First-principles data

formula & space group & case & measured & method & remark & result \\
\hline
HfCo$_{2}$Cu & P4/mmm & - & - & MACE-MPA-0 (machine-learned potential) & without LO-TO splitting & highest phonon wavenumber at q = 0 (without LO–TO splitting) 222 cm^-1 \\
GaAl3N3As & Pm & +1.6% uniaxial strain along [100], other dimensions held & - & PBEsol & - & calculated bandgap energy 0.00 eV \\
Ba$_{2}$Zn$_{3}$Al & Cm & - & - & r2SCAN & doubtful: it includes the strain energy of another functional's geometry & heat of formation -0.19 eV/atom \\
AlCu & Cmcm & - & AlCu (C2/m): band gap 0 eV (metallic, no gap) & PBEsol & - & calculated bandgap energy 0.00 eV \\
Li$_{4}$Pd$_{4}$Ge & I4/mmm & - & - & r2SCAN+rVV10 & - & V/N 13.5 Å³/atom \\
germanium carbide (GeC) & P$\bar{6}$m2 & - & - & LAK & - & V/N 11.4 Å³/atom \\
ThSiSe & I4/mmm & under +4.5% shear between [110] and [001] & - & HSE12s & - & DOS near E$_{F}$ (about ±0.2 eV) 0.081 states/eV per atom; E$_{strained}$ − E$_{unstrained}$ 9.488 meV per atom; shearing stress 2.895 GPa \\
ScRhPt2 & P4/mmm & - & - & PBEsol & - & Debye temperature Θ$_{D}$ from the average sound velocity 376.1 K \\
V$_{4}$GaGe & P4/mmm & +2% (001) biaxial strain, out-of-plane dimension fixed & - & HSE06 & - & lowest optical phonon frequency at Γ (imaginary shown as negative) 128.8 cm^-1 \\
TiSn$_{2}$O$_{6}$ & P$\bar{3}$1m & lattice fixed to that of ZrSn$_{2}$O$_{6}$ & - & HSE06 & - & calculated bandgap energy 3.61 eV \\
potassium hydrosulfide (KHS) & P2$_{1}$/m & - & - & HSE12 & - & calculated E$_{g}$ (direct) 4.744 eV \\
Pt$_{7}$Ni$_{2}$ & P$\bar{3}$1m & P = 5 GPa & - & r2SCAN & - & V/N 14.3 Å³/atom \\
InGa2Al3As4Bi2 & Cm & - & - & r2SCAN & - & avg. distance from Bi to its 4 NNs 2.703 angstrom \\
vanadium disulfide (VS$_{2}$) & R$\bar{3}$m & biaxial ε$_{∥}$ = +1.6%, (0001) plane & - & r2SCAN+rVV10 & - & DOS near E$_{F}$ (about ±0.2 eV) 0.332 states/eV per atom; avg. Fermi velocity v$_{F}$ 2.131 10⁵ m/s; spin polarisation near the Fermi level 34.41 %; largest on-site spin moment 1.067 μ_B \\
B1 indium nitride & - & biaxial ε$_{∥}$ = -1.6%, (110) plane & InN (F-43m): highest zone-centre phonon 457 cm⁻¹ (film, Raman scattering) & r2SCAN & without LO-TO splitting & highest phonon wavenumber at q = 0 (without LO–TO splitting) 340 cm^-1 \\
SrCa$_{2}$Se$_{3}$ & P$\bar{3}$m1 & - & - & HSE06 & - & V/N 27.7 Å³/atom \\
ScGaAl$_{2}$N$_{4}$ & P$\bar{4}$2m & -3% uniaxial deformation along [001] & - & AM05 & - & E$_{strained}$ − E$_{unstrained}$ 3.666 meV per atom; uniaxial stress (tension positive) -3.130 GPa \\
BaLaCu$_{2}$Sn$_{2}$ & P$\bar{3}$m1 & - & - & WC & - & calculated bandgap energy 0.00 eV \\
MgLi$_{2}$SnTe$_{4}$ & I$\bar{4}$ & - & - & PBEsol & doubtful & average electron effective mass 0.56 m0 \\
zinc blende Si$_{0.5}$Ge$_{0.5}$ & - & - & Si0.5Ge0.5 (alloy, amorphous): optical gap 1.45 eV (film, hydrogenated a-Si,Ge:H, about 50 at.% Ge, glow discharge, Tauc plot) & HSE12s & - & calculated bandgap energy 1.06 eV \\
In$_{2}$GaP$_{3}$ & I$\bar{4}$m2 & P = 2 GPa & - & r2SCAN & - & lowest optical phonon frequency at Γ (imaginary shown as negative) 65.75 cm^-1; average κ$_{L}$ at room temperature 44.75 W/(m K); lattice thermal conductivity perpendicular to the c axis at room temperature 48.84 W/(m K); average lattice thermal conductivity of the isotopically pure crystal at room temperature 45.92 W/(m K) \\
ordered W$_{0.25}$Mo$_{0.75}$Te$_{2}$ & Imm2 & biaxial ε$_{∥}$ = +3%, (010) plane & - & GW (G₀W₀@r2SCAN) & - & calculated E$_{g}$ (direct) 1.092 eV \\
SrCuSn & P6$_{3}$/mmc & - & - & r2SCAN & - & lowest optical phonon frequency at Γ (imaginary shown as negative) 55.85 cm^-1 \\
Zn$_{4}$AsPN$_{6}$ & Cm & - & - & PBEsol & - & calculated bandgap energy 1.99 eV \\